[DFT-PBEsol] CoPt7 [I4/mmm] (remark: not the ground state): enthalpy of formation = -0.01 eV atom⁻¹
[r²SCAN+rVV10] In2AgSn2Co3 [R3m] (remark: doubtful: it includes the strain energy of another functional's geometry): enthalpy of formation = 0.26 eV atom⁻¹
[MACE-MPA-0 (machine-learned potential)] Pd5MnSi [P4/mmm]: enthalpy of formation = -0.47 eV atom⁻¹
[rVV10] SnInCu2 [Pmmn], starting from the Pmmn structure (remark: doubtful: it includes the strain energy of another functional's geometry): enthalpy of formation = 0.04 eV atom⁻¹
[DFT-PBEsol] Cu3TlSe2 [C2/m]: enthalpy of formation = -0.17 eV atom⁻¹
[rev-vdW-DF2] 1T-VTe2 [P-3m1], FM ordering: enthalpy of formation = -0.30 eV atom⁻¹
[MACE-MPA-0 (machine-learned potential)] ZrTe2 [R-3m] (remark: doubtful: it includes the strain energy of another functional's geometry): enthalpy of formation = -0.90 eV atom⁻¹; vs experimental value: ZrTe2 (P-3m1): formation enthalpy -294.1 kJ/mol (powder, 298.15 K, fluorine combustion calorimetry)
[WC] AlZnCo2Ru2Ti2 [P-4m2] (remark: doubtful: it includes the strain energy of another functional's geometry): enthalpy of formation = -0.53 eV atom⁻¹
[SCAN] InGa4As2Sb3 [Imm2] (remark: doubtful: it includes the strain energy of another functional's geometry): enthalpy of formation = -0.21 eV atom⁻¹
[optB86b-vdW] Fe3Se4 [Fd-3m] (remark: not the ground state; doubtful: it includes the strain energy of another functional's geometry): enthalpy of formation = -0.09 eV atom⁻¹; vs experimental value: Fe3Se4 (C2/m): formation enthalpy -50.7 kcal/mol (298 K)
[DFT-PBEsol] Ni5IrTaTi [Pmm2]: enthalpy of formation = -0.48 eV atom⁻¹
[DFT-HSE06] ScLaSe3 [P21/m]: enthalpy of formation = -2.05 eV atom⁻¹
[DFT (LDA)] Sn3V2S6Se4 [P3m1] (remark: doubtful: it includes the strain energy of another functional's geometry): enthalpy of formation = -0.58 eV atom⁻¹
[r²SCAN+D3(BJ)] C22H12O4 [P-1]: enthalpy of formation = -0.14 eV atom⁻¹
[AM05] TiLaNO2 [Pmma] (remark: doubtful: it includes the strain energy of another functional's geometry): enthalpy of formation = -2.67 eV atom⁻¹
[MACE-MPA-0 (machine-learned potential)] Al2AgPd6 [Fmmm]: enthalpy of formation = -0.54 eV atom⁻¹
[DFT-HSE06] InCuIrHf [F-43m] (remark: doubtful: it includes the strain energy of another functional's geometry): enthalpy of formation = -0.55 eV atom⁻¹
[SevenNet-l3i5 (machine-learned potential)] YRu2NiGa4 [R-3m]: enthalpy of formation = -0.48 eV atom⁻¹
[MS-B86bl] Ag4FeHf5 [P4/mmm] (remark: doubtful: it includes the strain energy of another functional's geometry): enthalpy of formation = -0.07 eV atom⁻¹
[DFT-PBEsol] kesterite ZnAg2SiS4: enthalpy of formation = -0.51 eV atom⁻¹
[DFT (LDA)] TlLaSe2 [R-3m]: enthalpy of formation = -1.37 eV atom⁻¹
[PET-OMat-S (machine-learned potential)] Sn3Ag2Sr [P6/mmm]: enthalpy of formation = -0.24 eV atom⁻¹
[HSE06+D3(BJ)] C2H6Hg [P21/c] (remark: doubtful: it includes the strain energy of another functional's geometry): enthalpy of formation = -0.03 eV atom⁻¹
[DFT-r2SCAN] Cd3SnSeTe3 [Amm2]: enthalpy of formation = -0.42 eV atom⁻¹
[DFT (LDA)] CoPt2Sc [P4/mmm]: enthalpy of formation = -0.79 eV atom⁻¹
[DFT-r2SCAN] TiWSiC3 [P3m1]: enthalpy of formation = 0.02 eV atom⁻¹
[SOGGA] In5Pd8Ni [Amm2]: enthalpy of formation = -0.44 eV atom⁻¹
[vdW-DF-C09] VHfZr4N6 [C2/m] (remark: doubtful: it includes the strain energy of another functional's geometry): enthalpy of formation = -1.76 eV atom⁻¹
[optPBE-vdW] Ba3Ag2P4 [C2/m]: enthalpy of formation = -0.77 eV atom⁻¹
[DFT-HSE06] Cs2LaInI6 [P4/mmm] (remark: doubtful: it includes the strain energy of another functional's geometry): enthalpy of formation = -1.50 eV atom⁻¹
[DFT-r2SCAN] Cs2TeCl4Br2 [I4/mmm]: enthalpy of formation = -1.48 eV atom⁻¹
[PET-MAD-S 1.6 (machine-learned potential)] PtSe2 [R-3m] (remark: doubtful: it includes the strain energy of another functional's geometry): enthalpy of formation = -0.46 eV atom⁻¹